First-principles data

| Crystal | Space group | System | Theory | Remark | Result | experimental value |
|---|---|---|---|---|---|---|
| Co₃Ge₄Zr₂ | Cmce | - | r²SCAN | - | max. atomic moment 0.74 μ_B; magnetic polarization J 0.00 T; abs(P(E_F)) 0.00 %; energetic preference for ferromagnetism over the lowest-lying alternative ordering -6 meV per magnetic atom | - |
| CPdZr₃ | Cmcm | - | r²SCAN, with the LDA for the positron | - | bulk positron lifetime 142 ps | - |
| C₂Zr₃ | R-3m | isolated Cu impurity | r²SCAN | - | dissolution energy of copper 1.83 eV; Cu dissolution enthalpy under solute-saturated conditions 2.12 eV; volume change per Cu solute atom 9.1 Å³; ΔH_sol(saturation) − ΔH_sol(elemental reference) 0.29 eV | - |
| Si₂Sm₂Tm | P4/mbm | Alᵢ defect | r²SCAN | 4f moments left out | interstitial aluminum binding energy -2.31 eV; insertion voltage for a single Al atom -0.77 V; relaxation volume of one Al interstitial 14.7 Å³; change in total magnetization of the cell upon insertion of one Al atom -5.23 μ_B | - |
| Sc2NpO6 | P42/mnm | - | r²SCAN | - | elongation of the equilibrium morphology 1.24; flatness of the Wulff construction 1; proportion of the equilibrium particle surface occupied by the dominant facet type 33 %; average surface energy of the equilibrium crystal shape 1.17 J/m²; formation energy at a particle size of 5 nm -3.384 eV per atom; particle sphericity from the Wulff construction 0.94 | - |
| Cu2MgSiTe2S2 | C2 | - | the study of doping limits (r²SCAN, against HSE06's band edges) | - | n-type dopability limit below the conduction-band minimum (CBM) 1.41 eV; p-type doping limit above the VBM -0.13 eV; larger of the doping-limit offsets E_C − E_lim(n) and E_lim(p) − E_V 1.41 eV | - |
| KSe₄Sn₂ | Cm | - | r²SCAN | - | volume per atom 33.6 Å^3/atom | - |
| Cd₂MgSSe₂ | Cmc2₁ | - | r²SCAN+U, scaled to measurement | - | Mn²⁺ emission energy (r2SCAN+U) 2.24 eV | - |
| Rh₄Sb₃SnSr₂ | P-4m2 | (103) face | learned potential, on a structure that it relaxed and DFT didn't | - | ML-potential ΔE_ads(CO) on the ML-relaxed, not DFT-relaxed, structure -1.74 eV | - |
| Ba₂O₆PaSc | Fm-3m | - | r²SCAN | - | formation energy from the elements -3.64 eV per atom | - |
| MgSc₂ | Cmcm | - | GGA-PBEsol | - | volume per atom 23.0 Å^3/atom | - |
| CuGe₂O₈Tm₂ | Cm | - | HSE | 4f moments left out | net magnetization 0.00 Bohr magnetons per atom | - |
| ThGeO4 | I41/amd | (100) surface, against: GaAs | r²SCAN | - | depth of the valence band maximum below the vacuum level in semilocal DFT 7.57 eV; CBM depth below vacuum (semi-local functional) 2.87 eV | - |
| rutile O₂Sn | P4₂/mnm | - | HSE06+D3 | - | computed direct band gap 3.13 eV; computed SOC-corrected band gap 3.13 eV; volumetric mass density 7.06 g/cm^3; ΔE vs. competing phases -527 meV/atom | optical gap = 3.63 eV (powder, diffuse reflectance), band gap = 3.5 eV (approximate), density = 7 g/cm³ (cassiterite, synthetic) |
| Ca2Sb2O7 | Fd-3m | (211) surface | r²SCAN+rVV10 | may be polar | E_surf 1.99 J/m² | - |
| CsCu₃Se₅Tm₂ | Cmcm | - | r²SCAN+rVV10 | - | formation energy from the elements -1.31 eV per atom | - |
| Au₃In₂₀Se₃₂V | Cm | - | r²SCAN+rVV10 | the magnetic order is undecided | max. atomic moment 2.33 μ_B; magnetic polarization J 0.02 T; abs(P(E_F)) 11 %; energetic preference for ferromagnetism over the lowest-lying alternative ordering 4 meV per magnetic atom | - |
| Ba₇Cu₄La₁₆O₄₀Pt₄V | P1 | - | HSE | the magnetic order is undecided | max. atomic moment 1.46 μ_B; magnetic polarization J 0.01 T | - |
| Fe₄GdO₁₂Y₃ | Pm | - | HSE | - | computed electronic band gap 3.64 eV | - |
| BaRbS₄V | P2₁/m | - | evGW0 | - | computed electronic band gap 3.43 eV | - |
| GaMoO₄ | C2/m | (20-1) face | r²SCAN+U+rVV10 | - | ionization potential (IP) 6.23 eV | - |
| Ge₂Ni₉Ta | P4/mmm | - | r²SCAN | - | net magnetization 0.00 Bohr magnetons per atom | - |
| ordered Ta₀.₅Nb₀.₅C | R-3m | - | r²SCAN | - | incompressibility 325 GPa | - |
| ordered Hf₂.₅Zr₁.₅N | Ibam | - | r²SCAN | the magnetic order is undecided | max. atomic moment 0.02 μ_B; magnetic polarization J 0.02 T; abs(P(E_F)) 1 % | - |
| chalcopyrite CuInTe₂ | - | (110) face, atoms: as cut, against: water | HSE06, as a correction to r²SCAN+rVV10 | - | ionization potential from the HSE06 hybrid functional 4.90 eV; E_vac − E_C (HSE06) 3.88 eV | - |
| Bi₃Br₂NaO₄ | Cmcm | (010) face | r²SCAN | - | ionization potential (IP) 6.68 eV | - |
| Gd₃Te₄ | C2/m | - | r²SCAN | - | shear modulus 25 GPa; elastic modulus 60 GPa | - |
| Si₄Th₂Zr₃ | P2₁/c | - | r²SCAN | - | shear modulus 76 GPa; elastic modulus 188 GPa | - |
| Mn₃Zn₁₁ | Immm | - | r²SCAN | - | formation energy from the elements -0.03 eV per atom | - |
| ZrTiMn4 | C2/m | - | r²SCAN | - | incompressibility 83 GPa | - |
| Ni₅Si | Cmmm | (131) face | r²SCAN | - | r2SCAN molecular adsorption energy of H₂O -0.48 eV | - |
| Ga₂MgN₄Sn | I-42m | - | derived from a search for surface states (r²SCAN+rVV10) | may differ on a face or cut of like energy | fraction of the bulk semilocal band gap retained at the surface 74 % | - |